DFT results

formula  space group  case  method  result  experiment
ZrRuP (zirconium ruthenium phosphide)  Pnma  -0.5% [001] uniaxial strain  DFT (r2SCAN)  a-axis lattice constant 6.457 Å; unit-cell parameter b 3.888 Å; c 7.279 Å; mass density 8.115 g/cm3; average nearest-neighbor distance ⟨d_NN⟩ 2.515 Å; shortest P–neighbor distance in the first coordination shell 2.397 Å  ZrRuP (Pnma): a = 6.401, b = 3.868, c = 7.32 Å (on the paper's own axes)
FePt2Ni3  P4/mmm  -2% biaxial strain parallel to (001)  DFT-PBEsol  total magnetic moment per atom 0.84 μB per atom  -